First-principles data

Ti₂₈Al₁₆N₁₇ (P3m1) by r2SCAN meta-GGA -> formation energy -1.32 eV/atom
TiGeSi (Cmcm) by r2SCAN meta-GGA -> formation energy -0.45 eV/atom
Li₃Pt₃H₄ (P3̄m1) by r2SCAN meta-GGA -> formation energy -0.43 eV/atom
SmCrSe₃ (Pnma) by r2SCAN meta-GGA -> formation energy -1.51 eV/atom
tetragonal germanium dioxide by r2SCAN meta-GGA -> formation energy -1.77 eV/atom; vs experimental value: formation enthalpy -580.1 kJ/mol, or -2.004 eV/atom (298.15 K)
KBi(IO3)4 (P21212) by r2SCAN+rVV10 -> formation energy -0.73 eV/atom
CsRbAuF (Cmcm) by r2SCAN+rVV10 -> formation energy -1.57 eV/atom
TaO₂(OH) (Ima2) by r2SCAN+D4 -> formation energy -2.48 eV/atom